Computed values

Ge3P4 [I-43d, No. 220] by DFT-PBEsol (remark: doubtful) → heat of formation 0.18 eV/atom
ScB7N8 [Amm2, No. 38] by PET-OMAD-S+D3(BJ) (machine-learned potential) → mean atomic volume 9.7 Å^3/atom
InGaAl2N4 [Cm], -1.2% uniaxial strain along [010] by DFT-PBEsol → unit-cell edge length a 11.91 Å, lattice parameter b 3.187 Å, c lattice constant 5.627 Å, ρ 5.185 g/cm^3, average nearest-neighbor distance 1.925 Å, shortest Ga–neighbor distance in the first coordination shell 1.921 Å
Ti3Hf2Zr3Si8 [Pmm2, No. 25] by DFT-PBE → mean atomic volume 16.9 Å^3/atom
2H-CuGaO2 [P63/mmc, No. 194], biaxially strained by -1% in the (0001) plane by DFT-PBE (remark: without LO-TO splitting) → maximum zone-center phonon frequency (no LO-TO splitting) 721 1/cm; vs experiment: unstrained CuGaO2 (rhombohedral delafossite, R-3m): highest zone-centre phonon = 729 cm⁻¹ (Raman spectroscopy)
Pb2ZnSSe2 [I-4m2, No. 119], at the lattice parameters of Cd2ZnSSe2 by PBEsol0 → computed Eg (direct) 1.246 eV
La2Ti2O7 [Cmc21, No. 36], biaxially strained by +3% in the (001) plane by DFT-r2SCAN (remark: doubtful) → hole eff. mass (directional harmonic avg.) 3.478 m_e
NaLaTi2O6 [P4/mmm, No. 123] by DFT-PBE (remark: doubtful) → hole eff. mass (directional harmonic avg.) 1.220 m_e
SnSi2C3 [P3m1, No. 156], -3% (0001) biaxial strain, out-of-plane dimension fixed by revTPSS → strain-induced change in total energy 32.72 meV per atom, avg. in-plane stress (+ = tension) -14.74 GPa
pyrite-type RuS2 [Pa-3], started as P1 by PET-OMat-S+D3(BJ) (machine-learned potential) → energy relative to the pyrite phase 0.000 meV per atom
AuAlSb4O12 [P2/m], +1.6% biaxial strain in the (010) plane, other dimensions held by DFT-PBE → computed bandgap energy 0.00 eV
MgZnSeTe [Pmm2, No. 25], biaxially strained by +1% in the (001) plane by DFT-PBEsol → maximum first-shell Se–neighbour separation r_max 2.583 Å, strain component in the direction normal to (001) -1.270 %
RuCoNi2Si8 [P2/m] by DFT (LDA) → density of electronic states g(E) within roughly 0.4 eV on either side of the Fermi level 0.257 states/eV per atom, G_VRH 64.60 GPa, E_VRH 172.9 GPa
ZrTi3Si3Ge [Pm] by PET-OMat-S (machine-learned potential) (remark: without LO-TO splitting) → maximum zone-center phonon frequency (no LO-TO splitting) 420 1/cm
Ba3P [P63/mcm] by DFT (LDA) → density of electronic states g(E) within roughly 0.2 eV on either side of the Fermi level 1.315 states/eV per atom
PbSi2C3 [P3m1] by PBEsol+D3 (remark: without LO-TO splitting) → maximum zone-center phonon frequency (no LO-TO splitting) 876 1/cm
KTaO3 [Pnma, No. 62] by GLLB-SC → electron effective mass m* 1.37 m_e; vs experiment: KTaO3 (Pm-3m): electron mass = 0.5 m_e (density-of-states, degenerate n-type, Schottky barrier tunnelling)
Fe2P [P4/nmm] by WC → density of electronic states g(E) within roughly 0.2 eV on either side of the Fermi level 1.003 states/eV per atom, spin polarization P close to the Fermi level -52.86 %, largest local magnetic moment (spin contribution) 1.666 μ_B; vs experiment: Fe2P (P-62m): ordered moment = 2.2 μB (for Fe, the largest, at the site with five P neighbours, by neutron diffraction)
ScAlO3 [Cm, No. 8] by DFT-PBE → mean atomic volume 11.5 Å^3/atom; vs experiment: ScAlO3 (Pnma): volume = 9.30 Å³/atom (293 K, diffraction)
BiSbO4 [P-4m2, No. 115], P = 12 GPa by PBE+D3 → density of electronic states g(E) within roughly 0.2 eV on either side of the Fermi level 0.160 states/eV per atom
NbN [I41md, No. 109] by DFT (LDA) → mean atomic volume 10.5 Å^3/atom; vs experiment: NbN (Fm-3m): volume = 10.52 Å³/atom (diffraction)
Tb2Fe3Co9P7 [P-6, No. 174] by DFT-PBE → unit-cell edge length a 9.014 Å, c lattice constant 3.579 Å
epsilon-Ag3Sn [Pmmn, No. 59], biaxially strained by +2.4% in the (001) plane by MACE-MPA-0 (machine-learned potential) → mean atomic volume 19.9 Å^3/atom; vs experiment: unstrained Ag3Sn (Pmmn): volume = 18.49 Å³/atom (diffraction)
rock-salt AgCl [Fm-3m, No. 225], biaxially strained by -2% in the (111) plane by DFT-PBE (remark: without LO-TO splitting) → maximum zone-center phonon frequency (no LO-TO splitting) 106 1/cm; vs experiment: unstrained AgCl (Fm-3m): highest zone-centre phonon = 105 cm⁻¹ (290 K, far-infrared reflection)
Pt2NiCu [P-6m2, No. 187] by EAM (force field) → mean atomic volume 12.6 Å^3/atom
ZrCuPb2 [P4/nmm, No. 129] by DFT-PBEsol → mean atomic volume 21.1 Å^3/atom
In2GeSiO7 [Cm, No. 8], biaxially strained by -1.5% in the (001) plane by DFT-PBEsol → mean atomic volume 12.3 Å^3/atom
Cu2SSe [P3m1] by PET-OMat-S (machine-learned potential) → mean atomic volume 18.6 Å^3/atom
Pb2GeSe3 [P-3m1], -0.5% biaxial strain in the (10-10) plane by MACE-MPA-0 (machine-learned potential) → strain-induced change in total energy 0.306 meV per atom, avg. in-plane stress (+ = tension) -0.357 GPa
EuSrHfZrO6 [F-43m, No. 216], P = 2 GPa by DFT-PBE → magnetic moment per atom 0.70 μB/atom
Bi3Fe3S8 [R-3m] by MACE-MPA-0 (machine-learned potential) (remark: without LO-TO splitting) → maximum zone-center phonon frequency (no LO-TO splitting) 266 1/cm
InS [Fm-3m] by DFT-PBE → elastic stiffness coefficient c44 17.94 GPa, ν (Hill average) 0.409, polycrystalline longitudinal sound velocity 3.703 km s⁻¹, polycrystalline shear wave velocity 1.453 km s⁻¹, Debye temperature from elastic constants 172.3 K